First-principles data

Zn2SnSeSCl4 (space group Pmm2, No. 25) by r2SCAN+rVV10 -> heat of formation -1.07 eV/atom
LiBiO2 (space group Pmn2_1, No. 31) by HSEsol -> cell volume per atom 14.2 Å3/atom [experiment: LiBiO2 (Ibam): volume = 14.51 Å³/atom (diffraction)]
CsRb2GaOS2 (space group P2_1/c, No. 14), (010) surface plane by r2SCAN -> surface energy σ 0.30 J/m2
stishovite (silicon(IV) oxide) by HSE06 (remark: without LO-TO splitting) -> ω_max(Γ) 965 1/cm [experiment: highest zone-centre phonon = 966.2 cm⁻¹ (Raman)]
NpWO6 (space group P4) by r2SCAN+U -> frequency of the lowest-lying optical mode 106 1/cm
rhombohedral stannous telluride by r2SCAN -> crystallographic density D_x 6.22 g/cm³, decomposition energy ΔE_d (compound minus competing phases) -37 meV/atom, cohesion energy 3.03 eV/atom [experiment: SnTe (Fm-3m): density = 6.45 g/cm³ (298 K), cohesive energy = 568 kJ/mol (heats of formation)]
CdAlBiTe (space group R3m, No. 160), temperature: 600, bands: hse06, carriers: holes, doping: 19 by AMSET without the carriers' screening of phonons (r2SCAN's bands fitted to HSE06's, with spin-orbit coupling) -> μ_h (AMSET, 600 K) 319 cm²/(V s), μ_h (AMSET, 600 K, second-best axis) 452 cm²/(V s), Fröhlich scattering fraction for holes in the impurity-free crystal at 600 K 92 %, polar optical phonon scattering rate of holes in the pure crystal at 600 K 32.4 per ps, hole mobility at p = 10¹⁹ cm⁻³ and 600 K (AMSET) 164 cm²/(V s), AMSET electrical conductivity at 600 K for a hole concentration of 10¹⁹ cm⁻³ 269 S/cm
Ni2Al3Ge (space group Pnma, No. 62) by r2SCAN, for the best-conducting or the mean polarisation (remark: above a zero of ε1 at 2.16 eV that is too damped to count) -> energy ħω_pl of the lowest plasma resonance (highest-conductivity or mean polarisation) 17.16 eV
Li2TaSbO6 (space group R-3, No. 148) by r2SCAN -> heat of formation -2.38 eV/atom
Li4Pd3Pt (space group P-6m2, No. 187) by r2SCAN -> heat of formation -0.47 eV/atom
As2Te2S (space group R-3m, No. 166) by HSE06+D3 -> cell volume per atom 23.6 Å3/atom
TiTaRe2 (space group Fm-3m, No. 225) by r2SCAN, with independent particles -> imaginary part of the film's refractive index at 365 nm 2.64, film refractive index at 365 nm 4.08
KInSb4 (space group Pnma, No. 62), temperature: 300 by r2SCAN -> max. principal κ_L (300 K, BTE, r2SCAN) 2.44 W/mK, average lattice thermal conductivity κ_L at 300 K without isotope scattering (Boltzmann transport equation, r2SCAN) 1.18 W/mK, four-phonon scattering fraction for heat-carrying modes at 300 K from the Boltzmann transport equation with r2SCAN 12.4 %, cutoff MFP giving half of the total lattice thermal conductivity at 300 K by the BTE with the r2SCAN meta-GGA 14.8 nm, a-axis lattice thermal conductivity at 300 K (r2SCAN, phonon BTE) 0.55 W/mK, lattice contribution to the thermal conductivity along b at 300 K (Boltzmann transport, r2SCAN meta-GGA) 2.44 W/mK
Hf2ON2 (space group P1, No. 1) by r2SCAN+rVV10 -> modulus of rigidity 109 GPa, Young's modulus 282 GPa
nickelous nitrate (Ni(NO3)2) (space group P2_1/c, No. 14), temperature: 300 by HSE06 -> four-phonon scattering rate normalized to the total rate for heat-carrying phonons at 300 K (BTE at the HSE06 level) 37.7 %, Λ at κ_cum/κ_L = 0.5 (HSE06 phonon BTE, 300 K) 10.5 nm
CaOs2O6 (space group P-31m, No. 162) by HSE06, on the structure from r2SCAN -> ε_∞ 5.81